r²SCAN predicts that CoRu₃GeSi₃ (#6) has a near-Fermi-level density of states (DOS, window half-width ≈ 0.2 eV) of 0.507 states/eV per atom, a spin polarization ratio near the Fermi energy of -23.09 % and a max. atomic spin moment m_s of 0.825 μ_B. GGA-PBE predicts that TiSn₃S₈ (#166) has a calculated smallest direct gap of 0.596 eV. GGA-PBEsol gives Sr₂ZrNbO₆ (#123) a near-Fermi-level density of states (DOS, window half-width ≈ 0.2 eV) of 0.209 states/eV per atom. GGA-PBE predicts that IrPt₂PdSi₄ (#6) (+3% strain applied along the [001] axis) has a distance from iridium to the furthest atom in its first coordination sphere of 3.011 Å and a strain averaged over the two transverse directions of -0.986 %. GGA-PBEsol gives t-ZrO₂ (+1.2% (001) biaxial strain) an elastic strain energy of 5.416 meV/atom and a half-trace of the in-plane stress tensor (compression negative) of 6.545 GPa. HSE06@PBE gives AgInAsCl (#24) (+2% (001) biaxial strain) a calculated band-gap energy of 0.9 eV. revPBE+D3(BJ) gives LiF₂H (#166) (+1% (0001) biaxial strain) a calculated smallest direct gap of 8.456 eV. PBEsol0 predicts that Sc2GaN3 (I4/mmm) has a calculated band-gap energy of 2.1 eV. HSEsol gives ordered Sc₀.₅Ga₀.₅N (#156) a calculated band-gap energy of 3.4 eV. GGA-PBEsol predicts that ordered In₀.₅Al₀.₅P₀.₅As₀.₅ (#160) (+2% (101̄0) biaxial strain, out-of-plane dimension fixed) has a calculated smallest direct gap of 0.427 eV. PET-OMat-S (machine-learned potential) gives NbSiC₂ (#186) a lowest optical phonon frequency at Γ (imaginary shown as negative) of 65.15 1/cm. r²SCAN predicts that Ir3Ge7 (Im-3m) (-1% uniaxial strain along [001]) has a calculated density of 10.97 g/cm³, a nearest-neighbor distance averaged over all atoms of 2.534 Å, a minimum first-shell coordination distance d_min of Ge of 2.489 Å, a distance from germanium to the furthest atom in its first coordination sphere of 2.590 Å and a strain averaged over the two transverse directions of 0.256 %. As measured, Sb2S3 (Pnma) has a density of 4.63 g/cm³ (stibnite, calculated from X-ray cell) and a = 11.284, b = 3.822, c = 11.203 Å (diffraction, on the paper's own axes). PBE+D3(BJ) gives Sb₂S₃ (#62) a calculated density of 4.821 g/cm³, a nearest-neighbor distance averaged over all atoms of 2.545 Å, a lattice constant a of 11.16 Å, a lattice parameter b of 3.842 Å, a c of 10.91 Å and an average first-shell bond length around the S site of 2.593 Å. GW (G₀W₀@PBE) predicts that zinc-blende SnC (#216) has a calculated band-gap energy of 1.2 eV. r²SCAN gives Sn₂WSiO₈ (#160) (pressurized to 2 GPa) a V/N of 26 Å³/atom. GGA-PBEsol gives ordered LiTa₀.₅Nb₀.₅O₃ (#148) a lattice constant a of 5.164 Å, a c of 13.72 Å, a calculated density of 6.034 g/cm³ and a nearest-neighbor distance averaged over all atoms of 1.982 Å. GGA-PBE gives an isolated sheet of ordered PbSe₀.₅S₀.₅ an ionization energy of 4.2 eV. LDA (VWN) gives Ta₃Ni₃Ge₂Si (#174) an electronic DOS g(E_F) of 0.879 states/eV per atom. In experiments on Ba2Zr6BCl17 (I4/m) at ambient pressure, a = 11.473, c = 9.881 Å (diffraction). GGA-PBEsol predicts that Ba₂Zr₆BCl₁₇ (#87) (pressurized to 1 GPa) has a lattice constant a of 11.27 Å, a c of 9.789 Å, a calculated density of 3.837 g/cm³, a nearest-neighbor distance averaged over all atoms of 2.521 Å, a minimum first-shell coordination distance d_min of B of 2.277 Å and a distance from boron to the furthest atom in its first coordination sphere of 2.299 Å. GGA-PBE gives InGaAlAs3 (P3m1) a c44 of 30.01 GPa. rVV10 predicts that MoVS₂Te₂ (#156) (remark: doubtful: it includes the strain energy of another functional's geometry) has a formation energy per atom of -0.5 eV atom⁻¹. GGA-PBEsol gives zinc-blende GaBi a V/N of 32 Å³/atom. As measured, Bi2Te3 (R-3m) has a volume of 33.87 Å³/atom (diffraction). PET-MAD-S 1.6+D3(BJ) (machine-learned potential) gives Bi₂Te₃ (#166) a V/N of 35 Å³/atom. GGA-PBEsol predicts that SrHfSb2Te2 (P4mm) (-0.75% biaxial strain in the (100) plane) has a V/N of 27 Å³/atom.